In the lab, LiF (Fm-3m) shows a volume of 8.17 Å³/atom (diffraction). When wurtzite lithium fluoride (space group P63mc) is calculated with HSEsol, the volume per atom is 9.7 Å³/atom.

When Dy2Se5 (space group Cmcm) is calculated with r2SCAN, with independent particles, the k (film, λ = 365 nm) is 0.88 and the n (film, λ = 365 nm) is 2.52.

We ran r2SCAN+U on MnO12V5 (space group P2/c) and found that its lowest optical phonon frequency at Γ is 72 1/cm.

When A-site-ordered spinel Cr4CuInS8 is calculated with DFT (r2SCAN), the enthalpy of formation is -0.99 eV/atom.